DFT results

MACE-MPA-0 (machine-learned potential) predicts that Ta$_3$Ti$_2$C$_5$ in C2/m (+1.5% strain applied along the [010] axis) has a strain energy E$_s$ of 4.610 meV atom⁻¹ and an axial stress under uniaxial loading (tensile positive) of 8.958 GPa.
HSE06@PBE gives Mo2Se3Te in P3m1 (-1% uniaxial strain along [11-20]) a theoretical band gap of 1.01 eV. Experiment gives Mo2Se3Te (alloy, P63/mmc) an optical gap of 1.42 eV (1 layer, photoluminescence peak).